Cd4GeSiO8 [I-4, tetragonal] by r2SCAN meta-GGA (remark: doubtful: it includes the strain energy of another functional's geometry) -> formation energy -1.77 eV per atom
Li2NbOsO6 [R3], -2.4% biaxial strain in the (0001) plane by SevenNet-0 (machine-learned potential) -> volume 10.4 Å³ per atom
Sn2CSi [Pmm2] by GGA-PBEsol -> formation energy 0.45 eV per atom
PbSiP2 [P3m1, trigonal], under biaxial strain of +0.8% in the (0001) plane by PBE+D3(BJ) -> strain normal to the (0001) plane -0.292 %
Ge5Si3 [P3m1, trigonal], under biaxial strain of +2% in the (0001) plane by GGA-PBE -> energy relative to the unstrained cell 9.270 meV/atom, mean in-plane stress, positive in tension 3.189 GPa
Cd3SSe2 [Cc] by GGA-PBE -> density 5.112 g/cm³, mean distance to the nearest neighbour 2.612 Å, lattice constant a 7.486 Å, lattice constant b 12.97 Å, lattice constant c 7.482 Å, β of the conventional cell 109.4 °
SnHfSr2O6 [P4/mmm, tetragonal], at 2 gigapascals by GGA-PBEsol -> mean electron effective mass 0.32 electron masses
NiTiGe2 [Pmn21, orthorhombic] by DFT-LDA -> density of states within about 0.2 eV of the Fermi level 0.415 states/eV per atom
Ir3Nb2Li3B [R3m, rhombohedral] by GGA-PBEsol -> volume 12.9 Å³ per atom
BiLaPb2O6 [P4/mmm, tetragonal] by GGA-PBE -> density 8.117 g/cm³, mean distance to the nearest neighbour 2.361 Å, lattice constant a 4.460 Å, lattice constant c 8.828 Å, mean distance from the La site to its 6 nearest neighbours 2.267 Å
ScIn5N6 [P31m, trigonal] by GGA-PBEsol (remark: doubtful) -> mean electronic relative permittivity 7.937, long-wavelength refractive index (mean over directions) 2.817
Mo4S7Se [P3m1, trigonal], under biaxial strain of -1% in the (0001) plane by PBE+D3(BJ) -> calculated band gap 0.62 eV
Al2PAs [Pmn21, orthorhombic] by HSE06 hybrid DFT -> calculated band gap 2.40 eV
SnCoRu2 [Fm-3m, cubic] by MACE-MPA-0 (machine-learned potential) -> formation energy 0.12 eV per atom
Bi5SbS9, 2D form by LAK -> calculated band gap 1.45 eV
orthorhombic Ba2SiO4 by GGA-PBEsol -> lattice constant a 7.458 Å, lattice constant b 5.751 Å, lattice constant c 10.20 Å, density 5.570 g/cm³, mean distance to the nearest neighbour 1.924 Å, shortest distance from O to its first shell of neighbours 1.637 Å [experiment: a = 7.507, b = 5.811, c = 10.22 Å (powder XRD, on the paper's own axes), density 5.4 g/cm³]
Ba3SnO4, sheet by LAK (remark: doubtful) -> ionization potential 3.69 eV
B4AlP4As [Imm2, orthorhombic] by GGA-PBEsol -> density of states within about 0.2 eV of the Fermi level 0.129 states/eV per atom
SiGe [P1, triclinic], at 2.5 gigapascals by DFT-LDA -> calculated band gap 0.00 eV [experiment: Si0.5Ge0.5 (alloy, amorphous): optical gap 1.43 eV (film, hydrogenated a-Si,Ge:H, about 50 at.% Ge, magnetron sputtered, Tauc plot)]
Cu3Au-type ZnPt3 by PW91 -> volume 15.3 Å³ per atom [experiment: volume 14.75 Å³/atom (diffraction)]
Ba2CsAsBr2 [P-6m2, hexagonal] by GGA-PBEsol -> mean electron effective mass 0.28 electron masses
CrHfNO [R3m, rhombohedral], lattice fixed to that of HfTiNO by DFT-LDA -> calculated band gap 0.00 eV
SnCs2GeBr3Cl3 [Pmmm, orthorhombic], under biaxial strain of +3% in the (001) plane by GGA-PBEsol (remark: doubtful) -> energy relative to the unstrained cell 9.896 meV/atom
Lu2CoNi2B6 [Cmmm] by GGA-PBE -> volume 10.1 Å³ per atom